We ran r²SCAN on a (010)-oriented surface of RhMg$_{2}$Sr (space group Cmcm) and found that its surface energy is 0.60 J/m2.
We ran r2SCAN+rVV10 on Cd$_{4}$TeSe$_{2}$S (space group I$\bar{4}$2m) and found that its density is 5.51 g/cm³, its energy above competing phases is 11 meV/atom and its cohesive energy is 2.72 eV/atom.
When the (10-11) surface of Ta4AlC3 (space group P63/mmc) is calculated with r²SCAN, the surface energy is 2.47 J/m2.
When SnLa$_{2}$CaO$_{6}$ (space group R$\bar{3}$) is calculated with a hybrid's calculation of manganese's light (HSE06 ΔSCF on r2SCAN+U's structure, scaled to measurement), the energy of Mn²⁺'s emission is 1.976 eV.
When HgCuAgSiSe$_{4}$ (space group I$\bar{4}$) is calculated with HSE, the calculated band gap is 0.86 eV.
We ran GW (G0W0@r2SCAN) on hexagonal TiZnO$_{3}$ (start: r²SCAN) and found that its calculated band gap is 5.06 eV. As measured, TiZnO3 (R-3) has a band gap of 3.1 eV.
We ran HSEsol on CdMgTeSe (space group R3m) and found that its formation energy is -0.92 eV/atom.
We ran r2SCAN+U+rVV10 on CrNi$_{7}$O$_{16}$ (space group P$\bar{3}$m1) and found that its calculated band gap is 0.42 eV.
When SrCaP2 (space group P-62m) is calculated with HSE, the magnetic moment is 0.00 μB/atom.
When Ga$_{4}$Mg$_{7}$ (space group P$\bar{6}$m2) is calculated with r²SCAN, the bulk modulus is 52 GPa.
When Li$_{3}$Sb (space group Fm$\bar{3}$m) is calculated with HSE, the calculated least direct gap is 3.11 eV and the calculated band gap with spin-orbit coupling is 0.99 eV. When Li3Sb (Fm-3m) is measured, the band gap is 1.25 eV (β). When Li3Sb (Fm-3m) is measured, the smallest direct gap is 3.1 eV (film, optical).
When a $\mathrm{Br_{i}}$ center in Sn$_{3}$GeO$_{8}$ (space group Immm) is calculated with the study of a defect (r2SCAN, against HSE06's band edges, with one trapped carrier's self-interaction removed), the defect's formation energy in mid-gap, under the growth that favours it is 6.89 eV and the interstitial's formation energy in mid-gap, from its element is 5.81 eV.